{"compound": "PmAg4Cd", "space_group": "F-43m", "method": "DFT (r2SCAN)", "volume [Å³/atom]": 20}
{"compound": "ordered Sn0.5Ge0.5Te", "space_group": "Pm, No. 6", "method": "r2SCAN+rVV10", "volume [Å³/atom]": 30}
{"compound": "Na4MgSi2Se6", "space_group": "C2", "method": "DFT (r2SCAN)", "volume [Å³/atom]": 23}
{"compound": "Mo3ReSb4O4F36", "space_group": "P1", "method": "r2SCAN+rVV10", "volume [Å³/atom]": 14}
{"compound": "Al2Ba5Sb6", "space_group": "Pbam, No. 55", "method": "r2SCAN+rVV10", "volume [Å³/atom]": 37}
{"compound": "GaAuBa", "space_group": "P63/mmc, No. 194", "method": "DFT (LDA)", "volume [Å³/atom]": 26}
{"compound": "VRb2O3", "space_group": "Cmcm, No. 63", "method": "r2SCAN+rVV10", "volume [Å³/atom]": 17}
{"compound": "(CH7N4)(C3H2O5N5)", "space_group": "P-1, No. 2", "method": "r2SCAN+rVV10", "volume [Å³/atom]": 9, "experiment": "volume 9.14 Å³/atom (150 K, diffraction)"}